Experiment gives C (graphene, P63/mmc) a work function of 4.6 eV (monolayer).
Task: estimate the r2SCAN result for a sheet of C (R-3m) (2 layers) (remark: doubtful).
Answer: work function φ 4.32 eV

Task: estimate the AM05 result for the (001) surface of FeB-type TiSi (Pnma) (10.0 Å film).
Answer: density of electronic states g(E) within roughly 0.2 eV on either side of the Fermi level 0.856 states/eV per atom